First-principles data

HSE run on CuFeSe2 (copper iron selenide) [P-42m], r2SCAN-optimized structure finished: computed bandgap = 1.54 eV
PBE0 run on Na2MoO4 [Fd-3m] finished: computed bandgap = 6.92 eV; vs expt.: optical gap = 4.57 eV (absorption edge from [F(R)hv]^2 plot, UV-Vis diffuse reflectance)
optB88-vdW run on o-lithium borohydride finished: computed bandgap = 6.96 eV
mTASK run on Pb2VO2(SeO3)2Cl [P21], r2SCAN-optimized structure finished: computed bandgap = 2.00 eV; vs expt.: Pb2VO2(SeO3)2Cl (monoclinic): band gap = 2.41 eV
HISS run on hexagonal Na3Sb [P63/mmc], on the r2SCAN+rVV10 structure finished: computed bandgap = 1.34 eV; vs expt.: band gap = 1.1 eV (hexagonal, n-type photocathode)
r²SCANh run on RbAuI3 [C2/m], r2SCAN+rVV10 optimized structure finished: computed bandgap = 0.91 eV; vs expt.: band gap = 1.11 eV (distorted double perovskite, monoclinic, powder absorption spectroscopy)
PBE+D3 run on Ba4Ga4SnSe12 [P-421c] finished: computed bandgap = 1.41 eV; vs expt.: band gap = 2.16 eV (tetragonal)
MS2 run on beta-sodium borohydride [P42/nmc] finished: computed bandgap = 6.86 eV